[r²SCAN and r²SCAN+rVV10] Br₂CY₂ [No. 166]: high-frequency dielectric constant = 6.72, ionic dielectric constant = 17.8, index of refraction (n) = 2.59, birefringence Δn = 0.671, normal-incidence reflectivity from ε∞ = 0.197, electronic polarisability = 18.5 Å³ per formula unit
[r²SCAN and r²SCAN+rVV10] Hf₂S₆Ti [No. 12]: high-frequency dielectric constant = 9.45, ionic dielectric constant = 86.4, index of refraction (n) = 3.07, birefringence Δn = 1.030, normal-incidence reflectivity from ε∞ = 0.259, electronic polarisability = 33.9 Å³ per formula unit
[hybrid DFT (HSE06)] FeGaO₅Sr₂ [No. 36]: high-frequency dielectric constant = 3.85, index of refraction (n) = 1.96, birefringence Δn = 0.163, normal-incidence reflectivity from ε∞ = 0.105, electronic polarisability = 13.8 Å³ per formula unit
[r²SCAN+U and HSE06] Al₂F₉Mo [No. 164]: high-frequency dielectric constant = 1.98, ionic dielectric constant = 2.56, index of refraction (n) = 1.41, birefringence Δn = 0.006, normal-incidence reflectivity from ε∞ = 0.029, electronic polarisability = 9.47 Å³ per formula unit
[hybrid DFT (HSE06)] LaTaO₄ (lanthanum orthotantalate) [No. 88]: high-frequency dielectric constant = 3.93, index of refraction (n) = 1.98, birefringence Δn = 0.030, normal-incidence reflectivity from ε∞ = 0.109, electronic polarisability = 10.0 Å³ per formula unit; vs experiment: LaTaO4 (monoclinic P21/c): electronic permittivity = 4.63 (ceramic, 300 K, infrared reflectivity fit)
[hybrid DFT (HSE06)] Hf2Se3S3 [Pm]: high-frequency dielectric constant = 7.18, index of refraction (n) = 2.68, birefringence Δn = 0.584, normal-incidence reflectivity from ε∞ = 0.208, electronic polarisability = 28.8 Å³ per formula unit
[hybrid DFT (HSE06)] AlO₄Pt [No. 109]: high-frequency dielectric constant = 16.3, index of refraction (n) = 4.04, birefringence Δn = 1.049, normal-incidence reflectivity from ε∞ = 0.364, electronic polarisability = 11.8 Å³ per formula unit
[hybrid DFT (HSE06)] GaMnO₆Ta [No. 102]: high-frequency dielectric constant = 5.59, index of refraction (n) = 2.36, birefringence Δn = 0.151, normal-incidence reflectivity from ε∞ = 0.164, electronic polarisability = 13.4 Å³ per formula unit
[r²SCAN and r²SCAN+rVV10] BaHfS₄Sr [No. 107] (remark: has imaginary modes): high-frequency dielectric constant = 6.18, index of refraction (n) = 2.49, birefringence Δn = 0.117, normal-incidence reflectivity from ε∞ = 0.182, electronic polarisability = 27.9 Å³ per formula unit, frequency of the highest polar LO mode = 443 cm⁻¹
[DFT (r2SCAN)] HfO₆PdSr₂ [No. 14]: high-frequency dielectric constant = 6.05, ionic dielectric constant = 14.9, index of refraction (n) = 2.46, birefringence Δn = 0.003, normal-incidence reflectivity from ε∞ = 0.178, electronic polarisability = 19.2 Å³ per formula unit
[hybrid DFT (HSE06)] AuAsO4 [I-4]: high-frequency dielectric constant = 4.14, index of refraction (n) = 2.03, birefringence Δn = 0.444, normal-incidence reflectivity from ε∞ = 0.116, electronic polarisability = 9.94 Å³ per formula unit
[r²SCAN+U and HSE06] CrF₆Mo [No. 148]: high-frequency dielectric constant = 2.63, ionic dielectric constant = 2.44, index of refraction (n) = 1.62, birefringence Δn = 0.034, normal-incidence reflectivity from ε∞ = 0.056, electronic polarisability = 8.64 Å³ per formula unit
[hybrid DFT (HSE06)] K₂MnSe₂ [No. 72]: high-frequency dielectric constant = 3.81, index of refraction (n) = 1.95, birefringence Δn = 0.158, normal-incidence reflectivity from ε∞ = 0.104, electronic polarisability = 17.0 Å³ per formula unit
[r²SCAN+U and HSE06] MnAsO₄·H₂O [No. 15]: high-frequency dielectric constant = 3.31, ionic dielectric constant = 4.10, index of refraction (n) = 1.82, birefringence Δn = 0.188, normal-incidence reflectivity from ε∞ = 0.085, electronic polarisability = 9.99 Å³ per formula unit
[hybrid DFT (HSE06)] AlBiO₃ [No. 99]: high-frequency dielectric constant = 4.99, index of refraction (n) = 2.23, birefringence Δn = 0.279, normal-incidence reflectivity from ε∞ = 0.145, electronic polarisability = 8.04 Å³ per formula unit
[hybrid DFT (HSE06)] AgGeO₆Te [No. 15]: high-frequency dielectric constant = 4.91, index of refraction (n) = 2.22, birefringence Δn = 0.228, normal-incidence reflectivity from ε∞ = 0.143, electronic polarisability = 14.5 Å³ per formula unit
[DFT (r2SCAN)] MgSe₂Zr [No. 194]: high-frequency dielectric constant = 14.1, ionic dielectric constant = 3.54, index of refraction (n) = 3.76, birefringence Δn = 1.079, normal-incidence reflectivity from ε∞ = 0.336, electronic polarisability = 15.7 Å³ per formula unit
[hybrid DFT (HSE06)] Cu₂MgRh₄S₈ [No. 166]: high-frequency dielectric constant = 11.2, index of refraction (n) = 3.34, birefringence Δn = 0.046, normal-incidence reflectivity from ε∞ = 0.291, electronic polarisability = 45.7 Å³ per formula unit
[DFT (r2SCAN)] O₉PrTa₃ [No. 11] (remark: has imaginary modes): high-frequency dielectric constant = 4.85, index of refraction (n) = 2.20, birefringence Δn = 0.138, normal-incidence reflectivity from ε∞ = 0.141, electronic polarisability = 22.7 Å³ per formula unit, frequency of the highest polar LO mode = 940 cm⁻¹
[hybrid DFT (HSE06)] F₇SmZr [No. 4]: high-frequency dielectric constant = 2.14, index of refraction (n) = 1.46, birefringence Δn = 0.010, normal-incidence reflectivity from ε∞ = 0.035, electronic polarisability = 9.57 Å³ per formula unit
[r²SCAN and r²SCAN+rVV10] BaS₆Sr₅ [No. 12]: high-frequency dielectric constant = 4.33, ionic dielectric constant = 6.43, index of refraction (n) = 2.08, birefringence Δn = 0.002, normal-incidence reflectivity from ε∞ = 0.123, electronic polarisability = 42.4 Å³ per formula unit
[DFT (r2SCAN)] ZrTiO₄ (zirconium titanate) [No. 88]: high-frequency dielectric constant = 5.51, ionic dielectric constant = 24.4, index of refraction (n) = 2.35, birefringence Δn = 0.185, normal-incidence reflectivity from ε∞ = 0.162, electronic polarisability = 9.25 Å³ per formula unit; vs experiment: ZrTiO4 (Pbcn): refractive index = 2.2 (film, at 500 nm)
[DFT (r2SCAN)] AlCa₃N₃ [No. 14]: high-frequency dielectric constant = 5.27, ionic dielectric constant = 12.3, index of refraction (n) = 2.30, birefringence Δn = 0.040, normal-incidence reflectivity from ε∞ = 0.155, electronic polarisability = 14.3 Å³ per formula unit
[hybrid DFT (HSE06)] Ba₂FeLaO₆ [No. 225]: high-frequency dielectric constant = 5.99, index of refraction (n) = 2.45, birefringence Δn = 0.000, normal-incidence reflectivity from ε∞ = 0.176, electronic polarisability = 22.1 Å³ per formula unit